compound  space group  system  measured  functional  result
B1 zinc oxide  -  -  a = 4.27 Å (rock salt, 298 K, high-pressure phase, extrapolated to zero pressure, high-pressure X-ray diffraction), density 6.91 g/cm³ (rock salt)  DFT (PBEsol)  a-axis lattice constant 4.266 angstrom; volumetric mass density 6.963 g/cm3; average nearest-neighbor distance ⟨d_NN⟩ 2.133 angstrom; average distance d_avg from Zn to the 6 nearest atoms 2.133 angstrom
hcp lanthanum  -  -  La (hexagonal, P63/mmc): density 6.19 g/cm³ (298 K)  DFT (r2SCAN)  a-axis lattice constant 3.829 angstrom; c 5.985 angstrom; volumetric mass density 6.072 g/cm3; average nearest-neighbor distance ⟨d_NN⟩ 3.720 angstrom; shortest La nearest-neighbour distance 3.720 angstrom; maximum first-shell bond length around lanthanum 3.829 angstrom
SrAlSiH  P3m1  -  a = 4.214, c = 4.952 Å (powder)  DFT (PBEsol)  a-axis lattice constant 4.204 angstrom; c 4.796 angstrom; volumetric mass density 3.251 g/cm3; average nearest-neighbor distance ⟨d_NN⟩ 2.114 angstrom
CsCl-type SrCd  -  -  a = 4.011 Å (CsCl type)  DFT (PBEsol)  a-axis lattice constant 3.976 angstrom; volumetric mass density 5.283 g/cm3; average nearest-neighbor distance ⟨d_NN⟩ 3.444 angstrom
ScAl2N3  P3m1, #156  +1% uniaxial strain along [0001]  -  DFT (PBEsol)  a-axis lattice constant 3.186 angstrom; c 8.026 angstrom; volumetric mass density 3.317 g/cm3; average nearest-neighbor distance ⟨d_NN⟩ 1.933 angstrom; shortest N nearest-neighbour distance 1.904 angstrom; maximum first-shell bond length around nitrogen 2.141 angstrom
TiSi2C3  I-4m2  +1% biaxial strain in the (001) plane  -  DFT (PBEsol)  a-axis lattice constant 3.175 angstrom; c 13.46 angstrom; volumetric mass density 3.429 g/cm3; average nearest-neighbor distance ⟨d_NN⟩ 1.921 angstrom; shortest C nearest-neighbour distance 1.897 angstrom; maximum first-shell bond length around carbon 2.017 angstrom
W3Ag  Pm-3m, #221  -  -  DFT (r2SCAN)  a-axis lattice constant 3.990 angstrom; volumetric mass density 17.23 g/cm3; average nearest-neighbor distance ⟨d_NN⟩ 2.822 angstrom
AlB2-type magnesium diboride  P6/mmm, #191  +0.8% uniaxial strain along [0001]  unstrained MgB2 (P6/mmm): density 2.57 g/cm³; unstrained MgB2 (hexagonal, P6/mmm): a = 3.086, c = 3.521 Å  DFT (PBEsol)  a-axis lattice constant 3.064 angstrom; c 3.520 angstrom; volumetric mass density 2.666 g/cm3; average nearest-neighbor distance ⟨d_NN⟩ 2.011 angstrom; shortest Mg nearest-neighbour distance 2.495 angstrom; maximum first-shell bond length around magnesium 2.495 angstrom
ordered W0.875Mo0.125  P-4m2, #115  -  -  DFT (PBEsol)  a-axis lattice constant 5.034 angstrom; c 5.016 angstrom; volumetric mass density 18.07 g/cm3; average nearest-neighbor distance ⟨d_NN⟩ 2.586 angstrom
L12 TaIr3  Pm-3m  -  a = 3.889 Å (diffraction), density 20.6 g/cm³ (approximate)  DFT (PBEsol)  a-axis lattice constant 3.885 angstrom; volumetric mass density 21.45 g/cm3; average nearest-neighbor distance ⟨d_NN⟩ 2.747 angstrom
NaCl-type barium sulfide  -  +0.75% biaxial strain in the (111) plane  unstrained BaS (Fm-3m): density 4.25 g/cm³; unstrained BaS (rock salt, Fm-3m): a = 6.386 Å  DFT (r2SCAN)  a-axis lattice constant 6.440 angstrom; volumetric mass density 4.214 g/cm3; average nearest-neighbor distance ⟨d_NN⟩ 3.220 angstrom; shortest S nearest-neighbour distance 3.220 angstrom; maximum first-shell bond length around sulfur 3.220 angstrom; out-of-plane strain normal to (111) -0.700 %
ordered Sc0.5Al0.5N  P4/mmm, #123  +1.2% uniaxial strain along [110]  -  DFT (PBEsol)  a-axis lattice constant 3.049 angstrom; c 4.298 angstrom; volumetric mass density 4.156 g/cm3; average nearest-neighbor distance ⟨d_NN⟩ 2.140 angstrom; shortest Al nearest-neighbour distance 2.140 angstrom; maximum first-shell bond length around aluminum 2.171 angstrom
W2PtAl5  P4/mmm, #123  -  -  DFT (PBEsol)  a-axis lattice constant 3.835 angstrom; c 8.151 angstrom; volumetric mass density 9.662 g/cm3; average nearest-neighbor distance ⟨d_NN⟩ 2.712 angstrom
zinc-blende beryllium selenide  -  at 10 GPa  BeSe (sphalerite, F-43m) at ambient pressure: a = 5.139 Å (298 K), density 4.315 g/cm³  DFT (PBEsol)  a-axis lattice constant 4.957 angstrom; volumetric mass density 4.798 g/cm3; average nearest-neighbor distance ⟨d_NN⟩ 2.146 angstrom; shortest Se nearest-neighbour distance 2.146 angstrom; maximum first-shell bond length around selenium 2.146 angstrom; change in cell volume -9.738 %
ordered In0.5Al0.5Sb  P-4m2, #115  -0.75% biaxial strain in the (001) plane  -  DFT (PBEsol)  a-axis lattice constant 4.453 angstrom; c 6.374 angstrom; volumetric mass density 5.062 g/cm3; average nearest-neighbor distance ⟨d_NN⟩ 2.710 angstrom; shortest In nearest-neighbour distance 2.799 angstrom; maximum first-shell bond length around indium 2.799 angstrom
cubic gallium phosphide  -  -  a = 5.45 Å (300 K), density 4.13 g/cm³ (zincblende, 300 K)  DFT (PBEsol)  a-axis lattice constant 5.438 angstrom; volumetric mass density 4.159 g/cm3; average nearest-neighbor distance ⟨d_NN⟩ 2.355 angstrom; shortest Ga nearest-neighbour distance 2.355 angstrom; maximum first-shell bond length around gallium 2.355 angstrom